DFT results

Calculations on CaCu5-type GdCo5 with PBEsol+U (remark: not the ground state) yield a magnetic moment per atom of 2.3 μB/atom. As measured, it has a saturation moment per atom of 0.29 μB (CaCu5 type hexagonal, single crystal, 4 K, SQUID magnetometry).
With revPBE, we obtain for a (111)-oriented slab of Co (≈8-Å-thick layer) a magnetic moment per atom of 1.7 μB/atom.
Calculations on Mg2FeNiF8 [Immm, #71] with PBEsol yield a magnetic moment per atom of 0.5 μB/atom.
With PBE, we obtain for Fe2CoNi [Pmmm, #47] a magnetic moment per atom of 1.8 μB/atom.